Computed values

| compound | space group | functional | result | measured |
|---|---|---|---|---|
| K3As | Fm-3m | r2SCAN+rVV10 | magnetic moment 0.00 Bohr magnetons per atom | - |
| As2CdHf | P-4m2 | r2SCAN | magnetic moment 0.00 Bohr magnetons per atom | - |
| EuO4Y2 | Fd-3m | r2SCAN | mean atomic volume 16.5 Å3/atom | - |
| ScRhSi | Pnma | r2SCAN | mean atomic volume 15.9 Å3/atom | - |
| FeGaLu | Ama2 | r2SCAN | current spin polarization P (maximized over direction) 0.0 %; largest altermagnetic band splitting 0.00 eV; average altermagnetic (AM) splitting of opposite-spin bands 0.000 eV; energy gain of the most stable altermagnetic configuration over the lowest non-altermagnetic one -5.3 meV per magnetic atom | - |
| F6Li2Rh | P42/mnm | r2SCAN | mean atomic volume 10.7 Å3/atom | volume = 10.83 Å³/atom (diffraction) |
| Cl7CsCu2K2 | Cmce | r2SCAN+rVV10 | theoretical min. direct gap 0.76 eV | - |
| CoPd2Te2 | Ibam | r2SCAN | shear modulus G 42 GPa; E 112 GPa | - |